Simulation summary

With MACE-MPA-0 (machine-learned potential), we obtain for Zn2HfO4 (C2/m) (remark: without LO-TO splitting) a highest zone-center phonon of 699 cm-1.

With MACE-MPA-0 (machine-learned potential), we obtain for Al6N2PAs3 (P3m1, No. 156) (remark: without LO-TO splitting) a highest zone-center phonon of 723 cm-1.

Calculations on Mg4ClF7 (Pm) with DFT-r2SCAN (remark: without LO-TO splitting) yield a highest zone-center phonon of 537 cm-1.

With DFT-r2SCAN, we obtain for TaAs (I41md, No. 109) ([001]–[110] shear strain: +3%) (remark: without LO-TO splitting) a highest zone-center phonon of 260 cm-1. As measured, unstrained TaAs (non-centrosymmetric body-centred tetragonal, I41md) has a highest zone-centre phonon of 260.9 cm⁻¹ (single crystal, 300 K, polarized Raman scattering).

Calculations on Rb2SrSnS4 (I-42m, No. 121) with PBEsol+D3 (remark: without LO-TO splitting) yield a highest zone-center phonon of 325 cm-1.

Calculations on CdZn3Se3Te (P3m1, No. 156) (uniaxial [11-20] strain of +0.75%) with DFT-PBEsol (remark: without LO-TO splitting) yield a highest zone-center phonon of 222 cm-1.

With DFT-r2SCAN, we obtain for Sc4S2TeSeH4 (C2/m, No. 12) (remark: without LO-TO splitting) a highest zone-center phonon of 1175 cm-1.

With DFT-r2SCAN, we obtain for In3NAs2 (P3m1, No. 156) (+2% (10-10) biaxial strain, out-of-plane dimension fixed) (remark: without LO-TO splitting) a highest zone-center phonon of 476 cm-1.

With rVV10, we obtain for SnTiSe2Te2 (P2/m, No. 10) (remark: without LO-TO splitting) a highest zone-center phonon of 238 cm-1.

With PET-OMat-S (machine-learned potential), we obtain for LiCuGa2Se4 (I-42m, No. 121) (remark: without LO-TO splitting) a highest zone-center phonon of 365 cm-1.

With DFT-PBEsol, we obtain for hafnon (HfSiO4) (+1% isotropic strain within the (100) plane) (remark: without LO-TO splitting) a highest zone-center phonon of 985 cm-1. Measurements on unstrained HfSiO4 (I41/amd) find a highest zone-centre phonon of 1022 cm⁻¹ (powder, Raman spectroscopy).

Calculations on InAl2AsBi2 (P3m1, No. 156) with DFT-r2SCAN (remark: without LO-TO splitting) yield a highest zone-center phonon of 303 cm-1.

With PET-OMat-S (machine-learned potential), we obtain for Zr5Cr (P4/mmm, No. 123) (remark: without LO-TO splitting) a highest zone-center phonon of 177 cm-1.

With DFT-r2SCAN, we obtain for KTaAs2 (I-42d) (remark: without LO-TO splitting) a highest zone-center phonon of 300 cm-1.

With DFT-PBEsol, we obtain for SrIrCuZn (R3m, No. 160) ([1-100] axis strained by -1.5%, remaining dimensions unchanged) (remark: without LO-TO splitting) a highest zone-center phonon of 259 cm-1.

Calculations on c-BN ([110]–[001] shear strain: +3%) with DFT-r2SCAN (remark: without LO-TO splitting) yield a highest zone-center phonon of 1084 cm-1. In the lab, unstrained BN (zinc blende, F-43m) shows a highest zone-centre phonon of 1055 cm⁻¹ (UV Raman).

Calculations on LiAu2ZnAl (P3m1) with SevenNet-0 (machine-learned potential) (remark: without LO-TO splitting) yield a highest zone-center phonon of 303 cm-1.

Calculations on MgInP (P3m1, No. 156) with PET-OMat-S (machine-learned potential) (remark: without LO-TO splitting) yield a highest zone-center phonon of 239 cm-1.

Calculations on CaAg4P2 (Cmmm, No. 65) (+0.8% isotropic strain within the (001) plane) with DFT-PBEsol (remark: without LO-TO splitting) yield a highest zone-center phonon of 391 cm-1.

With HSE06+D3, we obtain for SO2 (P1) (at 1 GPa) (remark: without LO-TO splitting) a highest zone-center phonon of 1341 cm-1. In experiments on SO2 (Aea2) at ambient pressure, the highest zone-centre phonon is 1322 cm⁻¹ (infrared absorption).

Calculations on NbMoGe2Si2 (Amm2) with DFT-HSE06 (remark: without LO-TO splitting) yield a highest zone-center phonon of 340 cm-1.

Calculations on CsRb2Na3P2 (R-3m, No. 166) with DFT-PBEsol (remark: without LO-TO splitting) yield a highest zone-center phonon of 302 cm-1.

With DFT (LDA), we obtain for Cr2S3Se (P3m1, No. 156) (8 GPa) (remark: without LO-TO splitting) a highest zone-center phonon of 533 cm-1.

With PET-OMat-S+D3(BJ) (machine-learned potential), we obtain for AuSCl (P-1, No. 2) (remark: without LO-TO splitting) a highest zone-center phonon of 413 cm-1.